Calculated properties

NbSe2Br2 (P-1) by HSE06+D3 -> net magnetization 0.00 μB/atom
CrCs3F5 (P4/mbm) by r2SCAN -> mean atomic volume 21.9 Å³/atom
CoSbSe (P2/m) by r2SCAN (remark: the magnetic order is undecided) -> net magnetization 0.06 μB/atom
simple cubic phosphorus by LDA -> theoretical E_g 0.00 eV; vs experiment: P (orthorhombic black phosphorus (A17), Cmce): band gap 0.35 eV
skutterudite Fe4CeP12, compare: mixture by LDA -> volume V calculated within the local density approximation (LDA) 13.21 Å³/atom, energy of formation ΔE_f (DFT-LDA) -0.814 eV/atom
K4Fe4O7Cl2 (P-3) by PBE -> density ρ 2.65 g cm⁻³, decomposition energy (negative if stable) 31 meV atom⁻¹, cohesive energy 4.35 eV/atom
CoFe3B4 (Pmm2) by r2SCAN -> enthalpy of formation -0.26 eV/atom
Cs4Fe3O12 (P-1) by r²SCAN+U -> enthalpy of formation -1.27 eV/atom